According to PET-OMat-S (machine-learned potential), Ta2Nb2C3 (I4/mmm, #139) has a K_0 of 266 GPa.
According to LDA, ScTaSb2Cl2 (P2/m, #10) (on the lattice of ScTaAs2Cl2) has a calculated E_g of 0.0 eV.
According to LDA, In2CS (R3m, #160) has an a-axis length of 3.759 angstrom, a c-axis lattice parameter of 19.60 angstrom, a calculated density of 5.685 g/cm^3 and a mean nearest-neighbour (NN) spacing of 2.247 angstrom.
According to r2SCAN, Cd3Zn3S5Se (Pmm2) (at 12 GPa) (remark: doubtful) has a DOS within ~0.4 eV of E_F of 0.049 states/eV per atom.
Experiment gives BN (hexagonal, AA' stacking, P63/mmc) a highest zone-centre phonon of 1366 cm⁻¹ (Raman spectroscopy). According to r2SCAN+rVV10, boron nitride (BN) (P-6m2, #187) (remark: without LO-TO splitting) has an ω_max(Γ) of 1367 cm⁻¹.
At the PBEsol level, ZnI2O6 (P2_1, #4) (-0.75% biaxial strain in the (001) plane) shows an elastic strain energy of 0.469 meV atom⁻¹ and an average in-plane stress (tensile positive) of -0.509 GPa.
In experiments on LiMoO2 (R-3m), a = 2.866, c = 15.474 Å (neutron powder diffraction). According to PBEsol, layered LiMoO2 (R-3m, #166) has an a-axis length of 2.757 angstrom, a c-axis lattice parameter of 16.02 angstrom, a calculated density of 6.375 g/cm^3 and a mean nearest-neighbour (NN) spacing of 2.062 angstrom.
At the PET-OMat-S+D3(BJ) (machine-learned potential) level, a 2D slab of Hf2TiS3Se3 (+1% biaxial strain in its plane) shows an elastic strain energy of 1.943 meV atom⁻¹ and an average in-plane stress σ_2D (+ tensile, − compressive) of 0.825 N/m.
According to LAK, HfZr2VTe8 (P3m1, #156) has a net magnetic moment μ of 0.1 μB/atom.
According to r2SCAN, magnesium cobaltite (MgCo2O4) (Pmmn, #59) has a formation energy per atom of -1.8 eV/atom.
At the PET-OMat-S (machine-learned potential) level, TiVO4 (I-4m2) (-1.2% biaxial strain in the (110) plane) shows an average volume per atom of 11 A^3/atom.
According to AM05, NaKNb2O6 (R3, #146) (remark: doubtful) has an average volume per atom of 13 A^3/atom.
At the PBE level, EuZnS2 (R-3m, #166) shows an average band velocity magnitude at E_F of 1.379 10⁵ m/s and a maximum site-projected spin moment of 6.594 μB.
When unstrained GaAs (F-43m) is measured, the volume is 22.59 Å³/atom (diffraction). At the SevenNet-0 (machine-learned potential) level, cubic gallium arsenide (+3% biaxial strain in the (001) plane) shows an average volume per atom of 24 A^3/atom.
According to LDA, rhombohedral silver bismuth selenide (R-3m, #166) (+3.6% uniaxial strain along [11-20]) has an elastic strain energy of 5.974 meV atom⁻¹ and a uniaxial normal stress (compression negative) of 2.278 GPa.
At the PBEsol level, GaAl2Bi3 (P3m1, #156) shows a calculated E_g of 0.0 eV.